DFT results

At the r2SCAN meta-GGA level, tetragonal BiSn3Ag4Sr2 in P-4m2 shows a ΔHf of -0.4 eV/atom.
At the r2SCAN meta-GGA level, hexagonal magnesium sulfide in P63mc shows a cell volume per atom of 23 Å³/atom. Experimentally, MgS (Fm-3m) has a volume of 17.61 Å³/atom (diffraction).